First-principles data

Cs3Cu2I5 [Pnma]
functional: r2SCAN
formation energy per atom: -1.18 eV atom⁻¹

osmium diantimonide [Pnnm], using the r²SCAN-relaxed structure
functional: evGW0
calculated band-gap energy: 0.78 eV
measured: band gap = 0.21 eV (powder, 298 K, diffuse reflectance)

Zn2Te3O8 [C2/c]
functional: r2SCANh
calculated minimum vertical gap between the valence and conduction bands: 4.71 eV

TbMnO3 [Pnma]
functional: LDA
formation energy per atom: -2.92 eV atom⁻¹

RbCu2VS4 [Ama2]
functional: vdW-DF-cx
calculated band-gap energy: 1.11 eV
measured: band gap = 1.45 eV (optical measurement)

cadmium monoantimonide [Pbca]
functional: LAK
C33: 62.8 GPa
C44: 17.3 GPa
C66: 20.7 GPa

kieserite-type FeSO4·H2O
functional: B3LYP
C33: 62.6 GPa
C44: 23.3 GPa
C66: 32.5 GPa

Tl4Nb2S11 [P-1]
functional: revPBE+D3
remark: D3 may have made this false; it relaxed far from the starting structure
formation energy per atom: -0.58 eV atom⁻¹